Simulation summary

crystal & symmetry & case & method & remark & theoretical energy band gap [eV] & experiment \\
\hline
O4Pd3Tl & Fm-3m, no. 225 & - & HSE06 hybrid DFT & - & 2.64 & - \\
As2Cl9Cs2Rb & P-3m1, no. 164 & - & HSE06 hybrid DFT & - & 3.16 & - \\
BIr6Zr2 & Fm-3m, no. 225 & - & r2SCAN meta-GGA & - & 0.00 & - \\
As2HfNi4 & P4_2/mnm, no. 136 & - & r2SCAN meta-GGA & - & 0.00 & - \\
Ba4O12TiZr3 & I4mm, no. 107 & start: r²SCAN & GW (G₀W₀@r2SCAN) & - & 4.56 & - \\
MgO6PdSm2 & P2_1/c, no. 14 & - & HSE06 hybrid DFT & 4f levels left out & 3.42 & - \\
As2Ba2S5 & Pca2_1, no. 29 & - & r2SCAN+rVV10 & - & 1.52 & band gap = 2.02 eV (powder, diffuse reflectance) \\
Bi2CaRh & P4/nmm, no. 129 & - & DFT-LDA & - & 0.00 & - \\
DyHO & R-3m, no. 166 & - & vdW-DF3-opt2 & 4f levels left out & 2.86 & - \\
half-Heusler YPdSb & F-43m & - & G0W0 with spin-orbit coupling & - & 0.48 & - \\
HfSe3 & P2_1/m, no. 11 & - & HSE06 hybrid DFT & - & 0.95 & optical gap = 1.02 eV (ZrSe3 type, diffuse reflectance spectroscopy) \\
Bi16MoO48Sc15 & R3, no. 146 & - & HSE06 hybrid DFT & - & 2.21 & - \\
As3SbSn2Zn2 & C2, no. 5 & - & r2SCAN+rVV10 & - & 0.14 & - \\
SrAg4Ga8 & I4/mmm & - & r2SCAN meta-GGA & - & 0.00 & - \\
Bi4Se2Te & R-3m, no. 166 & - & r2SCAN+D4 & - & 0.00 & - \\
wurtzite SeZn & - & - & HSE06 hybrid DFT & - & 2.51 & band gap = 2.79 eV (wurtzite, 300 K, direct, light polarized normal to c, photoconductivity) \\
Na2O7Ti3 & P2_1/m, no. 11 & - & HSE06 hybrid DFT & - & 4.88 & optical gap = 3.7 eV (pristine, undoped, UV-vis diffuse reflectance) \\
Ga7Al24SbN32 & Cm & - & r2SCANh & - & 2.81 & - \\
CsSrP & P4/nmm & - & r2SCAN meta-GGA & - & 1.66 & - \\
In2BiTe & P4/mmm & - & r2SCAN+rVV10 & - & 0.00 & - \\
NbV15P64 & C2 & - & HSE06 hybrid DFT & - & 0.55 & - \\
Au3SnP7 & P21/m & - & HSE06 hybrid DFT & - & 0.47 & - \\
F48In7RhSc8 & R-3, no. 148 & - & r2SCAN meta-GGA & - & 2.75 & - \\
Cu3ErNi4O12 & Im-3, no. 204 & - & r2SCAN meta-GGA & 4f levels left out & 0.00 & - \\